First-principles data

With HSEsol, we obtain for the cesium yttrium mercury selenide CsYHgSe$_3$ (Cmcm) a calculated E$_g$ of 2.31 eV. In experiments on it, the band gap is 2.54 eV (single crystal, (001) face, single-crystal optical absorption). Calculations on the magnesium zirconium nitride MgZr$_3$N (Pm-3m) with r2SCAN yield a calculated E$_g$ of 0.00 eV.